Simulation summary

Compound, Symmetry, System, Theory, Remark, Computed band gap [eV], experiment
10H-PbI2, P3m1, "sheet, 1 layer", HSE06@PBE, -, 3.22, "PbI2 (R-3m): band gap = 2.98 eV (film, 1 layer, scanning tunnelling spectroscopy)"
MgAg₂GeTeS₃, Cc, -, DFT (LDA), -, 0.61, -
PtLi₂Sb, F-43m, "(110) surface, 18.0 Å film", DFT-PBEsol, -, 0.00, -
chalcopyrite CdGeAs₂, -, "(110) surface, 6.3 Å film", HSE06+D3(BJ), -, 0.86, bulk CdGeAs2 (I-42d): band gap = 0.53 eV
rutile GeO₂, -, "(110) surface, 6.3 Å film", HSE06@PBE, -, 3.36, "bulk GeO2 (rutile, P42/mnm): band gap = 4.68 eV"
SnHf3O8, P2, -, HSE06@PBE, -, 5.59, -
AlHf, P-6m2, "(11-20) surface, 7.7 Å film", DFT-PBE, -, 0.00, -
CrRe₂, P-3m1, "(0001) surface, 6.6 Å film", DFT-PBE, doubtful, 0.00, -
HfSiC₂, P3m1, "(11-20) surface, 8.3 Å film", HSE06@PBE, -, 2.01, -
CrAs, -, "(010) film, about 7 Å thick", DFT-r2SCAN, -, 0.00, -
Ca₄Sr₃, Cm, -, MS2, -, 0.00, -
Al₂InAsSb₂, P3m1, -, DFT-r2SCAN, doubtful: so small a gap may close between the k-points, 0.07, -
Sn2GeSi, C2/m, -, revPBE, -, 0.00, -
PtSb2, P-3m1, "(11-20) surface, 7.9 Å film", DFT-PBE, -, 0.00, "bulk PtSb2 (pyrite, Pa-3): band gap = 0.11 eV (little temperature dependence up to room temperature)"
Al₂Mg₃N₄, C2/c, -, DFT-r2SCAN, -, 3.51, -
AlNbO4, Pbcn, "(010) surface, 5.6 Å film", DFT-PBEsol, -, 3.90, -